Simulation summary

Crystal & Symmetry & Functional & Remark & Result & measured \\
\hline
Sb$_{2}$O$_{3}$ & R3m, #160 & r2SCAN & - & heat of formation -1.27 eV/atom & Sb4O6 (cubic, Fd-3m): formation enthalpy -1409.2 kJ/mol, or -1.4605 eV/atom (298 K) \\
ScZrRh$_{5}$P$_{2}$ & P4/mmm, #123 & PBEsol & - & volume 14.7 Å³ per atom & - \\
Li$_{8}$HfO$_{6}$ & R$\bar{3}$, #148 & a calculation of effective masses (r2SCAN on HSE06's structure, without spin-orbit coupling) & - & average effective mass of holes 2.72 m₀; electron DOS mass 7.27 m₀; m*$_{e}$ along the lightest axis 1.65 m₀; m*$_{e}$ along the heaviest axis 4.95 m₀; CB to CB+1 separation ΔE at the CBM k-point 0.32 eV; valence-band DOS effective mass 3.85 m₀ & - \\
ZnTe & F-43m & GW (G0W0@r2SCAN) & - & calculated band gap 2.55 eV & band gap 2.39 eV (2 K) \\
DyPt3Ga2 & P63/mmc & r2SCAN & 4f levels left out & calculated band gap 0.00 eV & - \\
RbTaAs$_{2}$ & I$\bar{4}$2d, #122 & r2SCAN & - & volume 35.6 Å³ per atom & - \\
LaCo$_{6}$Ni$_{6}$B$_{6}$ & R$\bar{3}$m, #166 & r2SCAN & - & heat of formation -0.32 eV/atom & - \\
ScZnSi & P6$_{3}$/mmc, #194 & PBE & - & heat of formation -0.53 eV/atom & - \\
BaSrH$_{3}$ & Pm$\bar{3}$m, #221 & BEEF-vdW & - & volume 21.2 Å³ per atom & - \\
TlReO$_{4}$ & I4$_{1}$/a, #88 & HSE06 & - & calculated band gap 4.06 eV & - \\
LiCaSiPN$_{4}$ & I$\bar{4}$, #82 & r2SCAN+rVV10 & - & magnetization M 0.00 μ_B/atom & - \\
Na$_{5}$PS$_{4}$Br$_{2}$ & Amm2, #38 & r2SCAN+rVV10 & - & heat of formation -1.25 eV/atom & - \\
Ag2WS4 & I-4 & r2SCAN & - & magnetization M 0.00 μ_B/atom & - \\
TlBa2TeO6 & C2/m & r2SCAN, from the optical spectrum & - & plasma frequency ω$_{p}$ of the free electrons 2.84 eV & - \\
BaMnSbF & P4/nmm, #129 & HSE06 & - & calculated minimum direct band gap 1.55 eV & - \\
Pb$_{4}$GeS$_{5}$ & P1, #1 & HSE06 & - & calculated minimum direct band gap 1.22 eV; mass density 6.72 g/cc; energy relative to competing phases 48 meV/atom & - \\